| crystal | symmetry | system | method | remark | calculated minimum direct band gap [eV] | expt. |
|---|---|---|---|---|---|---|
| ZrO2 | P42/nmc | (100) surface, 5.4 Å film | HSE | - | 4.106 | ZrO2 (tetragonal, P42/nmc): smallest direct gap 5.87 eV (film, nanostructure, 5 nm layers in Al2O3 nanolaminate, Al2O3 absorption subtracted, optical transmission and reflection) |
| wurtzite CdS | P63mc | (10-10) surface, 10.7 Å film | PBE+D3(BJ) | - | 1.479 | bulk CdS (P63mc): band gap 2.4 eV (bulk) |
| ordered PbS0.5Se0.5 | P4/nmm | (100) slab, 8.6 Å thick film | HSE06@PBE | - | 1.678 | bulk PbS0.5Se0.5 (alloy, Fm-3m): band gap 0.33 eV (300 K) |
| SbScSeTe2 | R3m | 2D form, number of layers: 1 | HSEsol | - | 1.535 | - |
| ordered Mg0.25Zn0.75S0.5Te0.5 | P3m1 | (11-20) slab, 4.2 Å thick film | GGA-PBE | - | 2.756 | - |
| monoclinic gallium oxide | - | (100) slab, 6.0 Å thick film | GGA-PBE | - | 2.288 | bulk Ga2O3 (β, monoclinic, C2/m): smallest direct gap 4.76 eV |
| carbon | Fd-3m | - | vdW-DF-cx | - | 5.683 | smallest direct gap 7.3 eV (ultraviolet reflectance with Kramers-Kronig analysis) |
| cesium hexachlorotungstate(IV) | - | (110)-oriented film, approx. thickness 7 Å, I instead of the outermost Cl | HSE | - | 0.318 | - |
| arsenopyrite iron arsenic sulfide | - | - | GGA-PBEsol | - | 0.960 | band gap 0.78 eV |
| rock-salt tin selenide | - | (110) slab, 12.6 Å thick film | rev-vdW-DF2 | - | 0.485 | bulk SnSe (Pnma): smallest direct gap 1.3 eV |
| gamma-InSe | R3m | sheet, 2 layers | LDA | - | 0.967 | bulk InSe (rhombohedral, R3m): smallest direct gap 1.35 eV |
| rock-salt yttrium arsenide | - | (001) slab, 5.7 Å thick film | r²SCAN | doubtful: the gap is so narrow that the bands may be crossed or inverted | 0.114 | - |
| MoSeTe | P-3m1 | 2D form, 2-layer stack | LDA | - | 1.263 | - |
| CGe2Si3 | I-4m2 | (100) slab, 7.3 Å thick hydrogen-passivated film | GGA-PBEsol | - | 0.352 | - |
| KLaO6Ti2 | I-42m | (100) slab, 11.1 Å thick film | GGA-PBE | - | 2.382 | - |
| ordered Sr0.5Ca0.5O | P-6m2 | - | r2SCAN+rVV10 | - | 3.816 | - |
| rutile germanium dioxide | P4_2/mnm | - | r²SCAN | - | 2.402 | band gap 4.68 eV (rutile) |
| ordered Sn0.5Ge0.5S0.75Te0.25 | Pm | 2D form, 2-layer stack | rev-vdW-DF2 | - | 0.659 | - |
| rock-salt PbTe | Fm-3m | (001) surface, 9.7 Å film | HSE06@PBE | - | 1.229 | bulk PbTe (rocksalt, Fm-3m): smallest direct gap 0.32 eV (300 K, direct) |
| ordered In0.5Al0.5N | - | (11-20)-oriented film, film thickness ~8 Å, plane indexed on the ordered lattice, Ga replacing the outermost In atoms | HSE | - | 2.472 | - |
| NaMgAs | P4/nmm | (001) surface, 14.4 Å film | HSE03 | - | 1.483 | - |
| wurtzite ZnS | P63mc | (10-10) surface, 6.6 Å film | PBE0@PBE | - | 4.335 | bulk ZnS (2H, P63mc): band gap 3.91 eV (2 K, gap at Gamma) |
| ordered In0.5Al0.5Sb | P3m1 | - | HSE06@PBE | - | 1.066 | - |
| MgZn3O4 | R3m | (11-20) surface, 8.1 Å film | GGA-PBE | - | 1.603 | Mg0.25Zn0.75O (alloy, wurtzite, P63mc): band gap 3.8 eV (film, 300 K, optical absorption) |